Relaxed structures from a DFT study of Ag on Sc's site in Sc2O3 (Ia-3)

They can include metastable forms and reference structures, such as a clean host or a free molecule. Learned potentials proposed many of the starting structures, and made any amorphous part.

A periodic cell (1 Ag, 48 O and 31 Sc atoms), relaxed in HSE06:
80
Lattice="0 0 -9.8336 0 9.8336 0 9.8336 0 0" pbc="T T T"
Ag 0.006 0.006 -9.827
Sc 4.922 0.005 -9.828
Sc 7.394 2.099 -9.827
Sc 0.005 4.923 -9.827
Sc 4.923 4.923 -9.827
Sc 7.353 7.004 -9.801
Sc 2.453 7.747 -9.828
O 3.541 1.302 -8.886
O 6.324 3.614 -8.896
O 1.375 6.239 -8.879
O 8.218 8.384 -8.67
O 8.925 1.308 -8.558
O 0.948 3.522 -8.545
O 5.832 6.285 -8.523
O 3.944 8.453 -8.535
O 1.215 8.92 -8.47
O 6.216 0.949 -8.439
O 3.645 3.996 -8.431
O 8.541 5.784 -8.442
Sc 4.928 2.466 -7.725
Sc 9.754 7.353 -7.711
Sc 2.815 0.033 -7.37
Sc 2.107 4.935 -7.379
Sc 7.019 4.905 -7.366
Sc 7.699 9.787 -7.344
Sc 0.027 2.46 -7.019
Sc 4.912 7.373 -7.013
O 1.303 0.945 -6.317
O 8.551 3.971 -6.297
O 3.621 5.867 -6.294
O 6.192 8.887 -6.273
O 3.983 1.39 -6.215
O 5.864 3.526 -6.198
O 0.932 6.307 -6.204
O 8.905 8.436 -6.14
O 8.46 1.299 -5.87
O 1.394 3.631 -5.866
O 3.517 8.558 -5.857
O 6.31 6.21 -5.847
Sc 0.006 0.006 -4.91
Sc 4.924 0.007 -4.911
Sc 2.47 2.123 -4.925
Sc 7.397 2.808 -4.911
Sc 0.006 4.923 -4.91
Sc 4.923 4.923 -4.912
Sc 2.448 7.036 -4.912
Sc 7.375 7.725 -4.896
O 6.329 1.288 -3.964
O 3.538 3.637 -3.974
O 8.45 6.215 -3.957
O 1.387 8.546 -3.951
O 0.94 1.411 -3.682
O 8.913 3.538 -3.619
O 3.982 6.32 -3.623
O 5.862 8.457 -3.606
O 3.653 0.959 -3.549
O 6.224 3.979 -3.528
O 1.294 5.876 -3.524
O 8.542 8.902 -3.505
Sc 4.934 2.471 -2.809
Sc 9.816 7.387 -2.804
Sc 2.145 0.06 -2.478
Sc 2.824 4.939 -2.457
Sc 7.03 9.813 -2.451
Sc 7.74 4.912 -2.443
Sc 0.091 2.493 -2.112
Sc 4.919 7.38 -2.095
O 8.632 0.926 -1.352
O 1.303 4.062 -1.378
O 6.2 5.849 -1.391
O 3.626 8.896 -1.385
O 5.901 1.393 -1.286
O 4.014 3.561 -1.299
O 8.899 6.325 -1.276
O 0.92 8.537 -1.264
O 1.626 1.462 -1.151
O 8.47 3.607 -0.943
O 3.521 6.23 -0.927
O 6.305 8.544 -0.936
Sc 2.493 2.841 -0.021

The host's own cell (Sc2O3), relaxed in DD-RSH-CAM with the lattice held:
{"group": "Ia-3", "cell": {"a": 9.834}, "sites": [["O", "48e", 0.1095, 0.1541, 0.6183], ["Sc", "8b", 0.25, 0.25, 0.25], ["Sc", "24d", 0, 0.25, 0.4641]]}

A periodic cell (1 Ag, 48 O and 31 Sc atoms, charge +2), relaxed in DD-RSH-CAM:
80
Lattice="0 0 -9.8336 0 9.8336 0 9.8336 0 0" pbc="T T T"
Sc 7.364 2.101 -9.829
Sc 2.533 2.899 -9.774
O 3.525 1.313 -8.9
O 6.318 3.619 -8.896
O 1.378 6.228 -8.881
O 8.227 8.425 -8.716
O 8.921 1.247 -8.563
O 5.839 6.292 -8.553
O 0.94 3.534 -8.541
O 8.531 5.896 -8.451
O 3.917 8.463 -8.544
O 1.189 8.924 -8.509
O 6.215 0.955 -8.439
O 3.64 3.996 -8.432
Sc 4.933 2.467 -7.716
Sc 0.018 7.325 -7.683
Sc 2.81 0.04 -7.362
Sc 2.114 4.927 -7.362
Sc 7.019 4.92 -7.368
Sc 7.663 0.041 -7.262
Sc 0.038 2.466 -7.014
Sc 4.891 7.369 -7.028
O 1.295 0.942 -6.298
O 8.548 3.973 -6.314
O 3.613 5.863 -6.294
O 6.187 8.885 -6.284
O 3.973 1.381 -6.225
O 5.864 3.535 -6.213
O 0.942 6.298 -6.208
O 8.872 8.45 -6.211
O 8.459 1.313 -5.869
O 1.383 3.623 -5.867
O 6.289 6.214 -5.871
O 3.513 8.548 -5.865
Sc 4.915 0 -4.919
Sc 9.832 -0.001 -4.919
Sc 2.473 2.123 -4.923
Sc 7.364 2.817 -4.927
Sc 4.916 4.917 -4.919
Sc 9.832 4.917 -4.919
Sc 2.467 7.015 -4.912
Sc 7.358 7.711 -4.916
O 6.318 1.285 -3.973
O 3.542 3.619 -3.968
O 8.448 6.21 -3.972
O 1.373 8.52 -3.97
O 3.644 0.948 -3.554
O 0.959 1.383 -3.628
O 8.889 3.535 -3.631
O 3.967 6.298 -3.625
O 5.858 8.452 -3.614
O 6.218 3.97 -3.545
O 1.283 5.86 -3.525
O 8.536 8.891 -3.541
Sc 4.94 2.464 -2.81
Sc 9.793 7.367 -2.825
Sc 2.168 9.792 -2.577
Sc 2.812 4.913 -2.47
Sc 7.717 4.906 -2.477
Sc 7.021 9.792 -2.476
Sc 9.813 2.508 -2.155
Sc 4.898 7.366 -2.122
O 1.3 3.937 -1.388
O 6.192 5.837 -1.406
O 3.616 8.878 -1.399
O 8.642 0.909 -1.33
O 5.914 1.37 -1.294
O 3.993 3.542 -1.286
O 8.891 6.299 -1.297
O 0.91 8.585 -1.275
O 1.605 1.408 -1.123
O 8.453 3.605 -0.958
O 3.514 6.213 -0.943
O 6.306 8.52 -0.939
Sc 7.298 6.934 -0.064
Sc 4.916 0 -0.002
Ag 9.832 -0.001 -0.003
Sc 4.916 4.917 -0.002
Sc 9.832 4.916 -0.002
Sc 2.468 7.731 -0.01

A periodic cell (1 Ag, 48 O and 31 Sc atoms, charge +1, net moment 1 μB), relaxed in DD-RSH-CAM:
80
Lattice="0 0 -9.8336 0 9.8336 0 9.8336 0 0" pbc="T T T"
Ag 0.006 0.006 -9.828
Sc 4.923 0.007 -9.827
Sc 7.373 2.104 -9.826
Sc 2.49 2.84 -9.81
Sc 0.007 4.923 -9.828
Sc 4.922 4.922 -9.828
Sc 2.471 7.743 -9.83
O 3.554 1.31 -8.884
O 6.32 3.623 -8.889
O 1.381 6.244 -8.876
O 8.376 8.491 -8.816
O 8.952 1.304 -8.573
O 0.951 3.546 -8.531
O 8.539 5.852 -8.451
O 5.855 6.301 -8.537
O 3.935 8.463 -8.531
O 1.225 8.947 -8.501
O 6.235 0.954 -8.441
O 3.634 3.99 -8.438
Sc 4.934 2.472 -7.719
Sc 9.803 7.351 -7.716
Sc 2.824 0.047 -7.361
Sc 2.117 4.939 -7.363
Sc 7.029 4.923 -7.362
Sc 7.718 9.815 -7.341
Sc 0.048 2.47 -7.009
Sc 4.912 7.377 -7.019
O 1.31 0.946 -6.291
O 8.556 3.97 -6.301
O 3.623 5.875 -6.288
O 6.207 8.894 -6.288
O 3.982 1.389 -6.211
O 5.87 3.539 -6.206
O 0.94 6.311 -6.204
O 8.895 8.448 -6.189
O 8.465 1.304 -5.888
O 1.392 3.629 -5.858
O 6.298 6.217 -5.856
O 3.525 8.556 -5.859
Sc 0.005 0.006 -4.912
Sc 4.922 0.006 -4.911
Sc 2.474 2.123 -4.907
Sc 7.386 2.813 -4.918
Sc 0.005 4.923 -4.911
Sc 4.922 4.923 -4.91
Sc 2.459 7.034 -4.903
Sc 7.371 7.721 -4.915
O 6.32 1.29 -3.963
O 3.545 3.629 -3.966
O 8.453 6.217 -3.962
O 1.379 8.543 -3.933
O 0.951 1.397 -3.632
O 8.906 3.536 -3.617
O 3.975 6.307 -3.617
O 5.864 8.457 -3.611
O 3.639 0.953 -3.533
O 6.221 3.971 -3.534
O 1.289 5.874 -3.521
O 8.535 8.899 -3.531
Sc 4.933 2.47 -2.802
Sc 9.798 7.375 -2.812
Sc 2.129 0.03 -2.481
Sc 2.818 4.924 -2.459
Sc 7.727 4.907 -2.459
Sc 7.021 9.799 -2.46
Sc 0.042 2.494 -2.106
Sc 4.91 7.373 -2.104
O 1.307 3.994 -1.372
O 6.211 5.856 -1.383
O 3.612 8.892 -1.38
O 8.62 0.899 -1.321
O 5.91 1.383 -1.292
O 3.989 3.544 -1.285
O 8.894 6.299 -1.29
O 0.893 8.543 -1.248
O 1.469 1.355 -1.005
O 8.464 3.602 -0.945
O 3.526 6.224 -0.932
O 6.29 8.536 -0.938
Sc 7.355 7.006 -0.011

A periodic cell (1 Ag, 48 O and 31 Sc atoms, net moment 2 μB), relaxed in DD-RSH-CAM:
80
Lattice="0 0 -9.8336 0 9.8336 0 9.8336 0 0" pbc="T T T"
Sc 2.452 2.818 -9.825
Sc 4.908 4.919 -9.833
Sc 9.823 4.918 -9.832
Sc 2.455 7.723 -9.823
O 3.521 1.3 -8.888
O 6.288 3.623 -8.896
O 1.372 6.203 -8.887
O 8.4 8.523 -8.844
O 6.192 0.947 -8.452
O 8.834 1.423 -8.52
O 0.934 3.53 -8.538
O 8.527 5.854 -8.451
O 5.849 6.301 -8.539
O 3.971 8.456 -8.536
O 3.615 3.976 -8.449
O 1.302 8.847 -8.409
Sc 4.911 2.461 -7.723
Sc 9.816 7.371 -7.723
Sc 2.806 0.011 -7.37
Sc 7.711 0.007 -7.368
Sc 2.097 4.918 -7.376
Sc 7.013 4.914 -7.378
Sc -0.001 2.467 -7.019
Sc 4.908 7.378 -7.021
O 1.286 0.947 -6.304
O 8.531 3.977 -6.296
O 3.611 5.862 -6.299
O 6.2 8.896 -6.298
O 3.966 1.387 -6.209
O 5.851 3.536 -6.209
O 0.929 6.3 -6.21
O 8.879 8.453 -6.199
O 8.446 1.297 -5.855
O 1.376 3.625 -5.856
O 6.292 6.212 -5.861
O 3.525 8.544 -5.858
Sc 4.907 0.003 -4.917
Sc 9.825 0.001 -4.915
Sc 2.449 2.109 -4.913
Sc 7.366 2.81 -4.916
Sc 4.908 4.919 -4.917
Sc 9.824 4.918 -4.916
Sc 2.448 7.026 -4.918
Sc 7.365 7.729 -4.917
O 6.291 1.293 -3.974
O 3.524 3.625 -3.971
O 8.438 6.211 -3.977
O 1.37 8.539 -3.977
O 0.934 1.385 -3.633
O 8.884 3.537 -3.622
O 3.963 6.301 -3.623
O 5.847 8.451 -3.623
O 3.614 0.941 -3.535
O 6.203 3.975 -3.533
O 1.283 5.861 -3.535
O 8.528 8.891 -3.529
Sc 4.908 2.458 -2.811
Sc 9.813 7.371 -2.815
Sc 2.799 4.922 -2.455
Sc 7.717 4.919 -2.456
Sc 2.102 9.831 -2.465
Sc 7.008 9.826 -2.462
Sc 9.831 2.467 -2.11
Sc 4.905 7.376 -2.109
O 8.512 0.99 -1.423
O 1.286 3.983 -1.379
O 6.199 5.86 -1.385
O 3.621 8.889 -1.382
O 5.843 1.381 -1.295
O 3.966 3.537 -1.293
O 8.88 6.306 -1.295
O 0.981 8.414 -1.313
O 1.413 1.314 -0.988
O 8.442 3.634 -0.946
O 3.526 6.213 -0.937
O 6.293 8.537 -0.944
Sc 4.907 0.001 0
Ag 9.823 0.001 0.001
Sc 7.359 2.114 -0.009
Sc 7.362 7.018 -0.008

A periodic cell (1 Ag, 48 O and 31 Sc atoms, charge -1, net moment 1 μB), relaxed in DD-RSH-CAM with forces of up to 0.13 eV/Å left:
80
Lattice="0 0 -9.8336 0 9.8336 0 9.8336 0 0" pbc="T T T"
Ag 0.008 0.007 -9.825
Sc 4.925 0.008 -9.825
Sc 0.007 4.925 -9.824
Sc 4.927 4.928 -9.824
Sc 7.394 7.04 -9.818
Sc 2.472 7.72 -9.776
O 3.525 1.296 -8.875
O 6.295 3.63 -8.893
O 1.397 6.163 -8.89
O 8.424 8.512 -8.81
O 6.205 0.952 -8.453
O 8.822 1.459 -8.525
O 0.957 3.521 -8.531
O 5.872 6.299 -8.525
O 4.053 8.462 -8.527
O 3.633 3.974 -8.443
O 8.546 5.846 -8.444
O 1.446 8.692 -8.232
Sc 4.926 2.457 -7.724
Sc 0.025 7.378 -7.694
Sc 7.738 0.017 -7.385
Sc 2.115 4.912 -7.373
Sc 7.034 4.915 -7.38
Sc 2.829 9.811 -7.349
Sc 9.832 2.463 -7.026
Sc 4.941 7.386 -7.009
O 1.3 0.959 -6.301
O 8.545 3.984 -6.287
O 3.634 5.862 -6.293
O 6.228 8.905 -6.289
O 3.989 1.397 -6.194
O 5.868 3.543 -6.204
O 0.951 6.283 -6.192
O 8.901 8.459 -6.179
O 1.388 3.625 -5.852
O 8.461 1.302 -5.841
O 6.318 6.217 -5.849
O 3.57 8.537 -5.828
Sc 0.009 0.008 -4.906
Sc 4.925 0.011 -4.909
Sc 2.459 2.11 -4.911
Sc 7.385 2.818 -4.903
Sc 0.009 4.926 -4.907
Sc 4.926 4.928 -4.908
Sc 2.466 7.03 -4.917
Sc 7.392 7.743 -4.903
O 6.281 1.315 -3.987
O 3.536 3.635 -3.968
O 8.462 6.226 -3.966
O 1.392 8.547 -3.976
O 0.949 1.393 -3.638
O 8.897 3.568 -3.626
O 3.982 6.31 -3.61
O 5.86 8.457 -3.623
O 3.622 0.945 -3.527
O 6.217 3.988 -3.524
O 1.306 5.87 -3.528
O 8.548 8.895 -3.515
Sc 4.909 2.465 -2.806
Sc 0.014 7.391 -2.791
Sc 7.021 0.041 -2.465
Sc 2.111 0.001 -2.432
Sc 2.815 4.934 -2.44
Sc 7.737 4.941 -2.445
Sc 9.825 2.475 -2.123
Sc 4.928 7.395 -2.09
O 8.406 1.16 -1.585
O 1.304 4.007 -1.372
O 6.218 5.875 -1.374
O 3.644 8.898 -1.366
O 5.797 1.39 -1.287
O 3.98 3.555 -1.289
O 8.896 6.329 -1.284
O 1.03 8.39 -1.293
O 1.425 1.339 -1.006
O 8.453 3.689 -0.928
O 3.555 6.219 -0.925
O 6.326 8.557 -0.94
Sc 7.38 2.131 -0.04
Sc 2.456 2.811 -0.001

A periodic cell (1 Ag, 48 O and 31 Sc atoms, charge -2), relaxed in DD-RSH-CAM with forces of up to 0.14 eV/Å left:
80
Lattice="0 0 -9.8336 0 9.8336 0 9.8336 0 0" pbc="T T T"
Sc 4.918 0.003 -9.833
Sc 0.001 4.919 -9.831
Sc 4.923 4.925 -9.83
Sc 7.384 7.038 -9.8
Sc 2.452 7.707 -9.805
Ag 0.16 0.161 -9.673
O 3.51 1.296 -8.881
O 6.276 3.623 -8.901
O 1.383 6.157 -8.897
O 8.271 8.44 -8.69
O 6.157 0.937 -8.451
O 0.952 3.51 -8.538
O 5.857 6.279 -8.522
O 4.048 8.46 -8.529
O 8.67 1.597 -8.41
O 3.63 3.982 -8.446
O 8.534 5.799 -8.449
O 1.423 8.671 -8.237
Sc 4.909 2.449 -7.735
Sc 9.802 7.382 -7.704
Sc 7.706 0.029 -7.381
Sc 2.099 4.91 -7.385
Sc 7.02 4.894 -7.382
Sc 2.823 9.81 -7.368
Sc 9.81 2.466 -7.011
Sc 4.944 7.388 -7.015
O 1.296 0.953 -6.324
O 8.53 3.989 -6.267
O 3.629 5.858 -6.303
O 6.22 8.904 -6.272
O 3.982 1.388 -6.204
O 5.857 3.531 -6.204
O 0.933 6.277 -6.21
O 8.899 8.453 -6.156
O 1.387 3.63 -5.852
O 6.31 6.212 -5.852
O 8.46 1.305 -5.786
O 3.566 8.53 -5.845
Sc 0.003 0.001 -4.915
Sc 4.924 0.003 -4.91
Sc 2.449 2.099 -4.924
Sc 7.387 2.819 -4.889
Sc 0.004 4.923 -4.909
Sc 4.921 4.921 -4.913
Sc 2.452 7.02 -4.939
Sc 7.394 7.74 -4.896
O 6.279 1.312 -3.976
O 3.531 3.629 -3.976
O 8.453 6.211 -3.97
O 1.384 8.534 -4.035
O 0.937 1.383 -3.677
O 3.623 0.933 -3.557
O 8.904 3.562 -3.614
O 1.311 5.857 -3.554
O 3.982 6.31 -3.622
O 5.863 8.453 -3.622
O 6.211 3.981 -3.524
O 8.549 8.887 -3.506
Sc 4.894 2.451 -2.813
Sc 0.033 7.385 -2.796
Sc 2.129 9.801 -2.451
Sc 7.037 0.033 -2.449
Sc 2.819 4.945 -2.446
Sc 7.74 4.938 -2.44
Sc 0.028 2.452 -2.127
Sc 4.937 7.394 -2.093
O 8.439 1.143 -1.562
O 1.304 4.048 -1.374
O 6.211 5.864 -1.38
O 1.143 8.272 -1.394
O 3.677 8.899 -1.38
O 5.798 1.384 -1.3
O 3.989 3.567 -1.304
O 8.886 6.329 -1.285
O 1.596 1.423 -1.164
O 8.453 3.678 -0.935
O 3.561 6.221 -0.93
O 6.328 8.549 -0.947
Sc 7.382 2.13 -0.032
Sc 2.466 2.823 -0.024

A periodic cell (1 Ag, 48 O and 31 Sc atoms), relaxed in DD-RSH-CAM with forces of up to 0.10 eV/Å left:
80
Lattice="0 0 -9.8336 0 9.8336 0 9.8336 0 0" pbc="T T T"
Ag 0.006 0.006 -9.827
Sc 4.922 0.005 -9.828
Sc 7.398 2.097 -9.828
Sc 0.005 4.923 -9.827
Sc 4.923 4.923 -9.827
Sc 7.351 7.005 -9.799
Sc 2.449 7.748 -9.828
O 3.548 1.305 -8.883
O 6.32 3.61 -8.895
O 1.368 6.243 -8.877
O 8.223 8.38 -8.67
O 8.929 1.297 -8.561
O 0.951 3.526 -8.543
O 5.834 6.279 -8.521
O 3.939 8.459 -8.533
O 1.21 8.925 -8.479
O 6.221 0.95 -8.446
O 3.642 3.993 -8.437
O 8.539 5.787 -8.448
Sc 4.93 2.466 -7.724
Sc 9.753 7.355 -7.709
Sc 2.814 0.034 -7.37
Sc 2.108 4.935 -7.378
Sc 7.021 4.904 -7.367
Sc 7.7 9.784 -7.349
Sc 0.027 2.458 -7.02
Sc 4.912 7.374 -7.014
O 1.306 0.948 -6.312
O 8.549 3.968 -6.292
O 3.619 5.87 -6.289
O 6.195 8.886 -6.269
O 3.981 1.386 -6.218
O 5.867 3.531 -6.201
O 0.933 6.302 -6.206
O 8.902 8.442 -6.142
O 8.464 1.299 -5.875
O 1.389 3.628 -5.868
O 6.304 6.212 -5.85
O 3.522 8.556 -5.86
Sc 0.006 0.007 -4.91
Sc 4.924 0.008 -4.911
Sc 2.471 2.124 -4.925
Sc 7.397 2.806 -4.911
Sc 0.006 4.923 -4.91
Sc 4.923 4.923 -4.912
Sc 2.448 7.039 -4.912
Sc 7.375 7.724 -4.896
O 6.324 1.29 -3.962
O 3.543 3.635 -3.971
O 8.455 6.218 -3.955
O 1.383 8.546 -3.946
O 0.943 1.405 -3.68
O 3.65 0.96 -3.554
O 8.911 3.543 -3.617
O 3.978 6.314 -3.619
O 5.863 8.461 -3.603
O 6.227 3.976 -3.533
O 1.296 5.88 -3.529
O 8.539 8.9 -3.51
Sc 4.934 2.47 -2.808
Sc 9.815 7.389 -2.803
Sc 2.144 0.064 -2.474
Sc 2.821 4.94 -2.456
Sc 7.031 9.812 -2.451
Sc 7.739 4.912 -2.443
Sc 0.092 2.491 -2.114
Sc 4.917 7.381 -2.096
O 1.305 4.059 -1.372
O 6.203 5.852 -1.385
O 3.621 8.895 -1.379
O 8.636 0.921 -1.342
O 5.906 1.387 -1.288
O 4.012 3.568 -1.301
O 8.896 6.32 -1.278
O 0.916 8.548 -1.261
O 1.621 1.466 -1.151
O 8.477 3.603 -0.946
O 3.524 6.234 -0.928
O 6.298 8.54 -0.938
Sc 2.495 2.84 -0.023

A periodic cell (1 Ag, 48 O and 31 Sc atoms, charge +2), relaxed in HSE06 with forces of up to 0.36 eV/Å left:
80
Lattice="0 0 -9.8336 0 9.8336 0 9.8336 0 0" pbc="T T T"
Sc 7.338 2.116 -9.831
Sc 2.481 2.833 -9.786
O 8.521 8.588 -8.965
O 3.543 1.302 -8.9
O 6.312 3.629 -8.895
O 1.389 6.233 -8.887
O 8.964 1.311 -8.591
O 5.856 6.321 -8.557
O 0.934 3.543 -8.535
O 8.538 5.904 -8.453
O 3.926 8.451 -8.541
O 1.243 8.964 -8.524
O 6.233 0.949 -8.446
O 3.625 3.979 -8.442
Sc 4.931 2.472 -7.719
Sc 0.003 7.337 -7.721
Sc 2.832 0.052 -7.353
Sc 2.114 4.931 -7.365
Sc 7.023 4.931 -7.372
Sc 7.717 9.828 -7.341
Sc 0.049 2.483 -7.003
Sc 4.9 7.37 -7.026
O 1.301 0.937 -6.291
O 8.553 3.977 -6.323
O 3.62 5.864 -6.301
O 6.202 8.892 -6.317
O 3.979 1.393 -6.211
O 5.864 3.536 -6.215
O 0.941 6.314 -6.207
O 8.885 8.442 -6.236
O 8.451 1.296 -5.906
O 1.391 3.624 -5.856
O 6.296 6.212 -5.868
O 3.511 8.555 -5.859
Sc 4.915 0 -4.919
Sc 9.832 0 -4.919
Sc 2.471 2.117 -4.902
Sc 7.368 2.81 -4.935
Sc 4.916 4.917 -4.919
Sc 9.832 4.917 -4.919
Sc 2.463 7.023 -4.904
Sc 7.36 7.716 -4.936
O 6.32 1.278 -3.979
O 3.535 3.622 -3.97
O 8.44 6.209 -3.983
O 1.381 8.538 -3.932
O 0.947 1.391 -3.602
O 8.891 3.519 -3.632
O 3.968 6.297 -3.624
O 5.853 8.44 -3.628
O 3.629 0.941 -3.521
O 6.212 3.969 -3.538
O 1.278 5.856 -3.516
O 8.53 8.896 -3.548
Sc 4.932 2.463 -2.812
Sc 9.782 7.35 -2.836
Sc 2.114 0.005 -2.497
Sc 2.808 4.902 -2.466
Sc 7.717 4.902 -2.474
Sc 6.999 9.78 -2.485
Sc 9.828 2.496 -2.118
Sc 4.9 7.361 -2.12
O 1.294 3.929 -1.385
O 6.207 5.854 -1.396
O 3.599 8.884 -1.392
O 8.588 0.87 -1.315
O 5.905 1.382 -1.297
O 3.976 3.513 -1.281
O 8.897 6.29 -1.304
O 0.868 8.521 -1.248
O 8.443 3.6 -0.952
O 1.31 1.245 -0.872
O 3.519 6.204 -0.944
O 6.288 8.531 -0.938
Sc 7.351 7.001 -0.052
Sc 4.916 0 -0.002
Sc 4.916 4.917 -0.002
Sc 9.833 4.917 -0.002
Sc 2.493 7.717 -0.007
Ag 9.825 9.826 -0.003

A periodic cell (1 Ag, 48 O and 31 Sc atoms, charge -2), relaxed in HSE06:
80
Lattice="0 0 -9.8336 0 9.8336 0 9.8336 0 0" pbc="T T T"
Sc 7.367 7.007 -9.812
Sc 2.453 7.711 -9.799
O 3.505 1.283 -8.887
O 6.281 3.618 -8.905
O 1.389 6.16 -8.899
O 8.227 8.41 -8.67
O 0.947 3.505 -8.551
O 8.708 1.553 -8.451
O 8.535 5.787 -8.454
O 5.841 6.272 -8.533
O 4.036 8.444 -8.536
O 6.16 0.935 -8.445
O 3.627 3.973 -8.445
O 1.383 8.709 -8.28
Sc 4.9 2.442 -7.738
Sc 9.807 7.386 -7.712
Sc 7.711 0.035 -7.38
Sc 2.095 4.9 -7.392
Sc 7.015 4.891 -7.387
Sc 2.793 9.803 -7.388
Sc 9.803 2.447 -7.041
Sc 4.939 7.382 -7.019
O 1.282 0.947 -6.329
O 8.527 3.979 -6.286
O 3.627 5.85 -6.315
O 6.208 8.903 -6.282
O 3.972 1.388 -6.208
O 5.85 3.52 -6.207
O 0.928 6.282 -6.217
O 8.902 8.446 -6.154
O 1.388 3.627 -5.861
O 6.311 6.204 -5.855
O 3.547 8.527 -5.855
O 8.444 1.298 -5.798
Sc 9.831 0.001 -4.916
Sc 2.441 2.095 -4.935
Sc 7.382 2.815 -4.895
Sc 4.914 4.915 -4.92
Sc 9.832 4.91 -4.926
Sc 2.447 7.015 -4.943
Sc 7.385 7.736 -4.909
Sc 4.908 9.832 -4.924
O 6.272 1.302 -3.992
O 3.519 3.627 -3.984
O 8.441 6.201 -3.985
O 1.38 8.535 -4.048
O 0.935 1.389 -3.674
O 3.617 0.929 -3.553
O 8.903 3.551 -3.626
O 1.302 5.841 -3.562
O 3.978 6.31 -3.631
O 5.848 8.441 -3.633
O 6.203 3.979 -3.524
O 8.541 8.884 -3.504
Sc 4.89 2.447 -2.819
Sc 0.023 7.367 -2.826
Sc 7.008 0.023 -2.466
Sc 2.814 4.938 -2.451
Sc 7.736 4.924 -2.45
Sc 2.123 9.808 -2.448
Sc 0.035 2.453 -2.123
Sc 4.924 7.385 -2.098
O 8.411 1.164 -1.605
O 1.298 4.035 -1.389
O 6.2 5.848 -1.393
O 1.165 8.229 -1.423
O 3.679 8.901 -1.388
O 5.786 1.381 -1.299
O 3.979 3.547 -1.307
O 8.883 6.329 -1.294
O 1.554 1.384 -1.125
O 6.329 8.54 -0.95
O 8.446 3.679 -0.933
O 3.551 6.208 -0.931
Ag 9.619 9.619 -0.214
Sc 7.386 2.123 -0.026
Sc 2.447 2.793 -0.03
Sc 0.001 4.918 -0.002
Sc 4.91 4.908 -0.002
Sc 4.917 9.831 0.001

A periodic cell (1 Ag, 48 O and 31 Sc atoms, charge +2), relaxed in DD-RSH-CAM:
80
Lattice="0 0 -9.8336 0 9.8336 0 9.8336 0 0" pbc="T T T"
Sc 2.483 2.834 -9.783
O 8.531 8.593 -8.973
O 3.549 1.305 -8.896
O 6.309 3.625 -8.894
O 1.382 6.24 -8.885
O 8.969 1.301 -8.597
O 5.858 6.314 -8.555
O 6.24 0.95 -8.453
O 0.938 3.55 -8.531
O 8.534 5.91 -8.461
O 3.922 8.458 -8.538
O 1.239 8.97 -8.534
O 3.621 3.978 -8.447
Sc 4.933 2.473 -7.719
Sc 0.001 7.34 -7.722
Sc 2.833 0.053 -7.352
Sc 2.116 4.934 -7.363
Sc 7.024 4.932 -7.372
Sc 7.719 9.831 -7.343
Sc 0.052 2.484 -7.002
Sc 4.9 7.37 -7.028
O 1.304 0.939 -6.285
O 8.552 3.974 -6.317
O 3.617 5.868 -6.294
O 6.207 8.892 -6.313
O 3.977 1.389 -6.214
O 5.867 3.541 -6.218
O 0.941 6.31 -6.211
O 8.882 8.45 -6.243
O 8.457 1.298 -5.912
O 1.388 3.622 -5.858
O 6.29 6.215 -5.871
O 3.518 8.553 -5.862
Sc 4.915 0 -4.919
Sc 9.832 0 -4.919
Sc 2.472 2.117 -4.902
Sc 7.369 2.808 -4.934
Sc 4.915 4.916 -4.919
Sc 9.832 4.917 -4.919
Sc 2.462 7.025 -4.904
Sc 7.359 7.716 -4.938
O 6.313 1.28 -3.977
O 3.541 3.618 -3.968
O 8.443 6.211 -3.981
O 1.374 8.535 -3.926
O 0.95 1.383 -3.595
O 8.891 3.523 -3.628
O 3.965 6.292 -3.621
O 5.854 8.444 -3.625
O 8.527 8.893 -3.553
O 3.624 0.942 -3.526
O 6.214 3.965 -3.544
O 1.28 5.859 -3.522
Sc 4.931 2.463 -2.811
Sc 9.779 7.349 -2.837
Sc 2.113 0.002 -2.496
Sc 2.807 4.901 -2.466
Sc 7.716 4.898 -2.475
Sc 6.998 9.78 -2.487
Sc 9.83 2.493 -2.117
Sc 4.897 7.36 -2.119
O 1.297 3.923 -1.378
O 6.21 5.855 -1.392
O 3.591 8.883 -1.386
O 8.592 0.863 -1.304
O 5.909 1.374 -1.301
O 3.973 3.519 -1.283
O 8.893 6.283 -1.308
O 0.862 8.532 -1.242
O 8.449 3.592 -0.953
O 1.3 1.24 -0.866
O 3.522 6.208 -0.944
O 6.282 8.528 -0.942
Sc 7.348 6.999 -0.055
Ag -0.001 0 -0.002
Sc 4.916 0 -0.002
Sc 7.339 2.114 -0.001
Sc 4.916 4.916 -0.003
Sc 9.832 4.917 -0.003
Sc 2.492 7.72 -0.005
